Computed values

BEEF-vdW predicts that triclinic Al7P4SbAs2 in P1, No. 1 has a volume of 23 Å3/atom.
rev-vdW-DF2 gives orthorhombic germanium monosulfide in Cmc2_1, No. 36 a ρ_calc of 4.130 g/cm^3, a mean nearest-neighbour distance of 2.440 Å, an a of 3.728 Å, a b lattice parameter of 10.74 Å, a c of 4.206 Å and a Ge-site bond length averaged over the 3 nearest neighbours of 2.467 Å. In the lab, GeS (amorphous) shows a density of 3.31 g/cm³.
HSE06 gives trigonal Zn2MgO3 in P3m1, No. 156 a calculated E_gap of 2.8 eV. Measurements on Zn2MgO3 (alloy, P63mc) find a band gap of 3.99 eV (film, optical transmission).
r2SCAN predicts that hexagonal Ga2Zr in P6/mmm, No. 191 (+1.5% shear strain between [0001] and [11-20]) has a calculated E_gap of 0.0 eV.
LDA predicts that monoclinic Nb4C2SeSTe2 in Cm, No. 8 (+1.5% biaxial strain in the (100) plane, other dimensions held) has a DOS within ~0.2 eV of EF of 0.195 states/eV per atom.
HSE06 predicts that TiFe3Al2 in P4/mmm (remark: doubtful) has a ΔHf of 0.0 eV/atom.
r2SCAN gives monoclinic Zn2Li2AsP in Cm, No. 8 (+1.2% uniaxial strain along [100]) a volume of 16 Å3/atom.
GFN1-xTB (tight binding) predicts that trigonal In2PAs in P3m1, No. 156 (+1.2% biaxial strain in the (0001) plane) has a strain energy of 2.464 meV/atom and a mean in-plane normal stress in the tension-positive convention of 1.213 GPa.
HSE06 gives tetragonal BiIn4Sb3 in I4mm, No. 107 a volume of 29 Å3/atom.
PBEsol gives tetragonal K3H2F in I4/mmm, No. 139 a ⟨ε∞⟩ of 2.545, a long-wavelength index of refraction (isotropic average) of 1.595 and a double refraction (ne − no) of -0.013.
PET-OMat-S (machine-learned potential) predicts that orthorhombic YScN2 in Pmmn, No. 59 has a bulk modulus B of 171 GPa.
r2SCAN predicts that Ta3Cr in P4/mmm (remark: doubtful: a missing or small moment may come from starting with too little spin, or none) has a volume of 16 Å3/atom.
r2SCAN predicts that tetragonal RhV4 in I4/m, No. 87 (on the lattice of Ta4Rh) has a DOS within ~0.2 eV of EF of 1.028 states/eV per atom.
r2SCAN gives trigonal Ta4TeSe7 in P3m1, No. 156 a DOS within ~0.4 eV of EF of 0.486 states/eV per atom.
PBEsol predicts that monoclinic SrBa2Sb2AsP3 in Cm, No. 8 has a calculated E_gap of 0.0 eV.
HSE06 gives tetragonal ZrKCs2OF5 in I4mm, No. 107 (remark: without LO-TO splitting) a highest-frequency Γ mode without LO–TO splitting of 775 1/cm.